DFT results

Crystal	Symmetry	Case	Method	Remark	Result	expt.
ordered W0.5Mo0.5O3	P21/m, no. 11	-	LDA	doubtful: it includes the strain energy of another functional's geometry	formation energy -2.33 eV per atom	-
MnCoPd3Ni3	P-4m2	-	PET-OMat-S (machine-learned potential)	-	elastic constant C44 94.99 GPa	-
ordered Ge0.5Si0.5O2	I-4, no. 82	-	GGA-PBEsol	-	lattice constant a 4.974 Å; lattice constant c 7.457 Å; density 2.966 g/cm³; shortest distance from Si to its first shell of neighbours 1.641 Å; longest distance from Si to its first shell of neighbours 1.641 Å	-
RuCoNi2	F-43m, no. 216	-	SevenNet-l3i5 (machine-learned potential)	without LO-TO splitting	highest zone-center phonon 242 cm⁻¹	-
Sr3ZrTi2O9	P4/mmm, no. 123	-	r²SCAN	-	volume 12.8 Å³ per atom	-
Pb4GeSn3	P2	-1% uniaxial strain along [001]	r²SCAN	-	longest distance from Pb to its first shell of neighbours 2.965 Å; mean transverse strain 0.367 %	-
VMoI6	P-31m, no. 162	-	rVV10	-	volume 35.0 Å³ per atom	-
Mg3ZnS3Se	Pmm2, no. 25	under biaxial strain of -3% in the (001) plane	GGA-PBE	doubtful	hole mass (harmonic mean over directions) 0.818 m_e	-
ordered Sn0.5Si0.5O2	Cc, no. 9	-	LDA	doubtful: it includes the strain energy of another functional's geometry	formation energy -2.27 eV per atom	-
Mn2STe	Pm	+0.75% uniaxial strain along [100]	HSE06	-	largest spin moment on one atom 4.278 μB	-
Sr2TiSnO6	I4/m, no. 87	pressure: 4 GPa	HSE06	-	calculated band gap 4.68 eV	-
CaYAl8	Cmmm, no. 65	-1.2% axial strain in the [010] direction	PET-OMAD-S (machine-learned potential)	-	volume 20.0 Å³ per atom	-
Ge2BiGaS5	P3m1, no. 156	-	r2SCAN+rVV10	-	calculated band gap 0.00 eV	-
La8NiAl3	P63mc, no. 186	-	GGA-PBE	-	formation energy -0.26 eV per atom	-
Cd3Y2In3	P-6m2, no. 187	-	LDA	-	density of states within about 0.2 eV of the Fermi level 0.563 states/eV per atom	-
Y3GaN4	P-43m	-	GGA-PBE	-	density 4.901 g/cm³; mean distance to the nearest neighbour 2.140 Å; lattice constant a 5.104 Å; mean distance from the Ga site to its 4 nearest neighbours 2.067 Å	-
CaLaNi2O6	Fm-3m, no. 225	-	GGA-PBEsol	-	lattice constant a 7.484 Å; density 6.216 g/cm³; mean distance to the nearest neighbour 2.026 Å	-
Rb2TaNbO6	Pm, no. 6	-	PBE0@PBE	-	calculated smallest direct gap 5.027 eV	-
SnGe7Si4	Cm, no. 8	-	PET-MAD-S 1.6 (machine-learned potential)	-	volume 22.8 Å³ per atom	-
HgV2O4	I41/a, no. 88	-	PBE+U	-	largest spin moment on one atom 1.900 μB	-
delafossite PtCoO2	-	-1.5% axial strain in the [11-20] direction	GGA-PBEsol	-	density of states within about 0.2 eV of the Fermi level 0.209 states/eV per atom; uniaxial stress, positive in tension -4.467 GPa	-
brookite TiO2	Pbca	+3% biaxial strain in the (100) plane, other dimensions held	GFN1-xTB (tight binding)	-	energy relative to the unstrained cell 15.72 meV/atom; mean in-plane stress, positive in tension 8.049 GPa	-
MoSSe	P3m1, no. 156	-	PBE+D3(BJ)	-	volume 18.5 Å³ per atom	-
Ga6AlN3As4	R3m, no. 160	-	GGA-PBEsol	-	formation energy -0.13 eV per atom	-
PbZnSe2	P3m1, no. 156	-	SevenNet-0 (machine-learned potential)	doubtful: it includes the strain energy of another functional's geometry	formation energy -0.51 eV per atom	-
PdPtTe2	P-3m1, no. 164	-	GGA-PBEsol	-	lattice constant a 4.175 Å; lattice constant c 5.602 Å; density 10.93 g/cm³; mean distance to the nearest neighbour 2.777 Å; shortest distance from Pt to its first shell of neighbours 2.768 Å; longest distance from Pt to its first shell of neighbours 2.801 Å	-
ordered Cd0.5Zn0.5Se	P-4m2, no. 115	-	optB88-vdW	-	calculated band gap 0.70 eV	Cd0.5Zn0.5Se (alloy, F-43m): band gap 2.1 eV (experimental value quoted from Adachi's 2009 compilation)
SrInVO4	I4mm, no. 107	pressure: 5 GPa	r²SCAN	doubtful: the cells may be in different spin or electronic states, so their differences needn't come from the stated change	change in volume -4.109 %	-
C7Si5	C2, no. 5	-	GFN1-xTB (tight binding)	-	bulk modulus 223 GPa	-
zirconium silicon sulfide	P4/nmm, no. 129	under biaxial strain of +1.6% in the (110) plane	PW91	-	lowest optical phonon at the zone centre (negative if imaginary) 124.3 cm⁻¹	-
CrMoO6	P4212	-	GGA-PBEsol	-	density 3.748 g/cm³; mean distance to the nearest neighbour 1.733 Å; lattice constant a 4.952 Å; lattice constant c 8.814 Å; mean distance from the Cr site to its 5 nearest neighbours 1.749 Å	-
BaPbHf2O6	P4/mmm, no. 123	-	GGA-PBEsol	-	formation energy -3.06 eV per atom	-